DFT results

Crystal & Space group & System & Functional & Remark & Result & experiment \\
\hline
ordered Nb$_{0.5}$Ta$_{0.5}$VSi$_{2}$ & Pmmm & - & MACE-MPA-0 (machine-learned potential) & - & lowest zone-centre optic mode frequency (negative when imaginary) -105.8 cm⁻¹ & - \\
PbCdO$_{2}$ & P2$_{1}$/m & - & PBE+D3(BJ) & - & lowest zone-centre optic mode frequency (negative when imaginary) 41.81 cm⁻¹ & - \\
CdSnGe$_{2}$P$_{4}$ & Cm & - & PET-OMat-S (machine-learned potential) & - & lowest zone-centre optic mode frequency (negative when imaginary) 44.43 cm⁻¹ & - \\
CaF2-type cobalt disilicide & - & -1.6% (001) biaxial strain & vdW-DF2 & - & lowest zone-centre optic mode frequency (negative when imaginary) 268.0 cm⁻¹ & - \\
GaAlAsSb & R3m & - & LDA & - & lowest zone-centre optic mode frequency (negative when imaginary) 50.36 cm⁻¹ & - \\
ordered Cd$_{0.5}$Zn$_{0.5}$F$_{2}$ & Cmmm & at 9 gigapascals & PBEsol+D3 & - & lowest zone-centre optic mode frequency (negative when imaginary) -117.6 cm⁻¹ & - \\
ordered Sr$_{0.5}$Ca$_{0.5}$Cd$_{2}$As$_{2}$ & C2/m & - & GGA-PBEsol & - & lowest zone-centre optic mode frequency (negative when imaginary) 47.08 cm⁻¹ & - \\
VTi$_{2}$MoO$_{8}$ & Cmm2 & - & PET-OMat-S (machine-learned potential) & - & lowest zone-centre optic mode frequency (negative when imaginary) -115.9 cm⁻¹ & - \\
ordered Mg$_{0.5}$Zn$_{0.5}$Zr$_{2}$O$_{5}$ & Amm2 & - & GGA-PBE & - & lowest zone-centre optic mode frequency (negative when imaginary) 38.15 cm⁻¹ & - \\
NbMn2Al & Fm-3m & on the lattice of VMn2Al & SevenNet-l3i5 (machine-learned potential) & - & lowest zone-centre optic mode frequency (negative when imaginary) 220.7 cm⁻¹ & - \\
NiPt$_{3}$Si$_{4}$ & P2$_{1}$/m & - & PET-OMat-S (machine-learned potential) & - & lowest zone-centre optic mode frequency (negative when imaginary) 16.20 cm⁻¹ & - \\
rutile GeO2 & P42/mnm & -0.5% biaxial strain in the (001) plane & GGA-PBEsol & - & lowest zone-centre optic mode frequency (negative when imaginary) 150.1 cm⁻¹; direction-averaged optical dielectric constant 4.385; isotropically averaged refractive index n(λ → ∞) 2.094 & unstrained GeO2 (P42/mnm): electronic permittivity 4.4 (along c); unstrained GeO2 (crystalline, 6-coordinated Ge, P42/mnm): refractive index 2.016 (at 589 nm, mean over crystal directions if anisotropic) \\
BiAg$_{2}$Au & P$\bar{6}$m2 & - & MACE-MPA-0 (machine-learned potential) & - & lowest zone-centre optic mode frequency (negative when imaginary) 27.70 cm⁻¹ & - \\
AgIn & P-6m2 & +2.25% uniaxial strain along [11-20], other dimensions held & r²SCAN & - & lowest zone-centre optic mode frequency (negative when imaginary) 65.67 cm⁻¹ & - \\
GaY3N4 & P-43m & - & GGA-PBEsol & - & lowest zone-centre optic mode frequency (negative when imaginary) 142.2 cm⁻¹ & - \\
MoVTaC$_{3}$ & P3m1 & - & MACE-MPA-0 (machine-learned potential) & - & lowest zone-centre optic mode frequency (negative when imaginary) 54.12 cm⁻¹ & - \\
ordered Ge$_{0.25}$Si$_{0.75}$ & P3m1 & +2% (10$\bar{1}$0) biaxial strain & GGA-PBE & - & lowest zone-centre optic mode frequency (negative when imaginary) 91.27 cm⁻¹ & - \\
ordered NaCl$_{0.75}$Br$_{0.25}$ & P4/mmm & - & SevenNet-0 (machine-learned potential) & - & lowest zone-centre optic mode frequency (negative when imaginary) -27.92 cm⁻¹ & - \\
Pt$_{2}$Co$_{2}$Fe & I4/mmm & - & EAM (force field) & doubtful: it relaxed to a cell whose proportions differ from the given one's by over 8% & lowest zone-centre optic mode frequency (negative when imaginary) 89.83 cm⁻¹ & - \\
cuprite-type silver oxide & - & - & r²SCAN & - & lowest zone-centre optic mode frequency (negative when imaginary) 44.97 cm⁻¹ & - \\
CuInF4 & C2/m & -2.4% biaxial strain in the (001) plane, other dimensions held & GGA-PBEsol & - & lowest zone-centre optic mode frequency (negative when imaginary) -40.14 cm⁻¹ & - \\
MoTiN$_{2}$ & P$\bar{6}$m2 & - & MACE-MPA-0 (machine-learned potential) & - & lowest zone-centre optic mode frequency (negative when imaginary) 73.52 cm⁻¹ & - \\
tetragonal BaTiO3 & P4mm & - & rigid-ion Morse (force field) & doubtful & lowest zone-centre optic mode frequency (negative when imaginary) 192.2 cm⁻¹ & - \\
rhombohedral graphite (C) & R-3m & - & rev-vdW-DF2 & - & lowest zone-centre optic mode frequency (negative when imaginary) 852.6 cm⁻¹ & - \\